Within PET-MAD-S 1.6 (machine-learned potential), trigonal La3Cd2Hg (P-3m1, No. 164) is found to have a mean atomic volume of 29.9 Å^3/atom.
α-B (-0.8% equibiaxial strain in (10-10)) was studied in PET-OMAD-S (machine-learned potential), where its strain energy E_s equals 1.612 meV atom⁻¹ and its average of the two in-plane principal stresses (tension taken as positive) equals -4.535 GPa.
3C-SiC (uniaxial [110] strain of -0.8%) was studied in r²SCAN, where its computed E_g (direct) equals 5.003 eV. When unstrained SiC (3C, F-43m) is measured, the smallest direct gap is 6.0 eV (298 K).
Within PBEsol, tetragonal ordered Hf0.5Ti0.5C (I41/amd, No. 141) is found to have a lowest optical phonon frequency at Γ (imaginary shown as negative) of 174.2 cm^-1, a phonon-limited basal-plane resistivity at room temperature of 18.30 μΩ cm, a c-axis resistivity due to electron-phonon scattering at room temperature of 15.71 μΩ cm, an EPC constant λ of 0.211 and an electronic mean free path at room temperature of 18.08 nm.
cubic ordered RbBr0.75Cl0.25 (Pm-3m, No. 221) was studied in PBEsol, where its harmonic average of the effective mass of holes over crystal directions equals 1.366 m_e, its G_H equals 7.24 GPa, its E_VRH equals 18.62 GPa, its maximum zone-centre vibrational frequency of the computational cell equals 97.65 cm^-1, its RbCl–RbBr mixing energy (Fm-3m endmembers as reference) equals 5.968 meV atom⁻¹ and its VRH Poisson's ratio equals 0.286.
Within r²SCAN, cubic NbO (Pm-3m, No. 221) is found to have a DOS within ~0.2 eV of E_F of 0.333 states/eV per atom.
Within PBEsol, half-Heusler HfNiSn (F-43m, No. 216) is found to have a lowest optical phonon frequency at Γ (imaginary shown as negative) of 173.1 cm^-1, a direction-averaged lattice contribution to the thermal conductivity at room temperature of 18.73 W m-1 K-1 and an orientation-averaged phonon thermal conductivity at room temperature for isotopically pure material of 19.46 W m-1 K-1. In the lab, HfNiSn (F-43m) shows a thermal conductivity of 12 W/(m K) (300 K).
Within PBEsol, wurtzite ZnS (P63mc, No. 186) (at 2.5 GPa) is found to have a cell length a of 3.745 Å, a lattice parameter c of 6.154 Å, a calculated density of 4.330 g/cm3, an average nearest-neighbor distance of 2.297 Å, a min. S–1NN distance of 2.297 Å and a longest S–neighbour distance in the first coordination sphere of 2.300 Å. Experiment gives ZnS (wurtzite 2H, P63mc) at ambient pressure a density of 4.09 g/cm³ (X-ray density). Experiment gives ZnS (wurtzite, P63mc) at ambient pressure a = 3.811, c = 6.234 Å (from (10-10) surface unit mesh, LEED intensity analysis).
Within r²SCAN, rock-salt TaC (Fm-3m, No. 225) ((001) in-plane biaxial strain of +1.6%, no out-of-plane cell relaxation) is found to have a DOS within ~0.2 eV of E_F of 0.315 states/eV per atom, an average band velocity magnitude at E_F of 9.725 10⁵ m/s, a Drude plasma energy ħω_p averaged over directions of 8.250 eV, a Drude ħω_p (ab-plane component) of 8.225 eV, an intraband plasma frequency ω_p (E ∥ c) of 8.300 eV and an orientation-averaged ρλ product of 7.144 10⁻¹⁶ Ω m². Experimentally, unstrained TaC (Fm-3m) has a plasma energy of 7.9 eV (fit to optical phase data).
Within MS2, B4PAsSb2 (I-42m) is found to have a computed E_g (direct) of 1.051 eV.
Within LDA, half-Heusler VCoSn (F-43m, No. 216) is found to have a mean atomic volume of 15.3 Å^3/atom.
tetragonal GaAl2N2As (I-4m2, No. 119) was studied in PBE, where its DOS within ~0.2 eV of E_F equals 0.145 states/eV per atom.